First-principles data

DFT-PBEsol gives CsBaI3 (Pnma) (remark: doubtful: a label or description may not fit the structure that was computed) a volume of 48.2 Å³/atom.
DFT-PBE predicts that B1 zinc oxide has a volume of 10.2 Å³/atom. As measured, ZnO (P63mc) has a volume of 11.90 Å³/atom (293 K, diffraction).
PET-MAD-S 1.6 (machine-learned potential) gives BaRbI3 (Pnma, No. 62) a volume of 47.2 Å³/atom.
DFT-PBEsol gives AuCu2Sn3 (C2/m) a volume of 19.7 Å³/atom.
PET-MAD-S 1.6 (machine-learned potential) predicts that Sc2Lu2As3P (I4/mmm, No. 139) has a volume of 21.2 Å³/atom.
rigid-ion Morse (force field) predicts that m-zirconium dioxide has a volume of 11.8 Å³/atom. Experimentally, it has a volume of 11.70 Å³/atom (diffraction).
PET-MAD-S 1.6 (machine-learned potential) gives MgCdGe2P4 (I-4) a volume of 22.3 Å³/atom.
DFT-r2SCAN gives LuIn3Al4O12 (R3) a volume of 10.2 Å³/atom.